Crystal & Space group & Functional & Result & measured \\
\hline
orthorhombic TiSi2O6 & Ibam & HSE06 hybrid DFT & calculated Eg^dir 5.98 eV; density 2.51 g/cm^3; energy above the convex hull of competing phases 35 meV atom⁻¹ & - \\
GaS & R-3m & HSE06 hybrid DFT & calculated Eg^dir 2.58 eV & GaS (3-layer polytype, R-3m): band gap 2.55 eV (film, room-temperature photoluminescence) \\
hexagonal Tl3VO4 & P63 & HSE06 hybrid DFT & calculated Eg^dir 3.52 eV; calculated electronic band gap Eg with SOC included 3.18 eV & - \\
monoclinic Ba2TiO4 & - & HSE06 hybrid DFT & calculated Eg^dir 5.88 eV; calculated electronic band gap Eg with SOC included 5.76 eV; density 5.15 g/cm^3; energy above the convex hull of competing phases -41 meV atom⁻¹ & density 5.3 g/cm³ (pycnometric) \\
monoclinic In2SnO5 & C2/c & HSE06 hybrid DFT & calculated Eg^dir 3.07 eV; calculated electronic band gap Eg with SOC included 3.00 eV; density 6.95 g/cm^3; energy above the convex hull of competing phases 37 meV atom⁻¹ & - \\
NaAgGeF6 & P21/c & HSE06 hybrid DFT & calculated Eg^dir 4.78 eV; calculated electronic band gap Eg with SOC included 4.68 eV; density 4.00 g/cm^3; energy above the convex hull of competing phases 14 meV atom⁻¹ & - \\
trigonal La2Hf3O9 & P-3c1 & HSE06 hybrid DFT & calculated Eg^dir 5.69 eV & - \\
monoclinic Si2O3Te & P21 & HSE06 hybrid DFT & calculated Eg^dir 4.00 eV; calculated electronic band gap Eg with SOC included 3.94 eV & - \\
cubic Ba2AgSb & Fm-3m & HSE06 hybrid DFT & calculated Eg^dir 0.90 eV & - \\
tetragonal Na2CdGeO4 & I-42m & HSE06 hybrid DFT & calculated Eg^dir 3.88 eV & - \\
trigonal Sb4B3N3 & P321 & HSE06 hybrid DFT & calculated Eg^dir 0.73 eV; calculated electronic band gap Eg with SOC included 0.55 eV & - \\
Co2V2O7 & P21/c & HSE06 hybrid DFT & calculated Eg^dir 3.26 eV & - \\